We ran PBE0-1/3 on Al$_{7}$P$_{2}$As$_{3}$Sb$_{2}$ in R3m, #160 ((10$\bar{1}$0) in-plane biaxial strain of -3%) and found that its calculated minimum direct energy gap is 2.196 eV.

We ran PET-OMAD-S+D3(BJ) (machine-learned potential) on InS in R-3m (-3% biaxial strain in the (0001) plane) and found that its mean atomic volume is 23.6 Å3/atom. In the lab, unstrained InS (Pnnm) shows a volume of 23.29 Å³/atom (diffraction).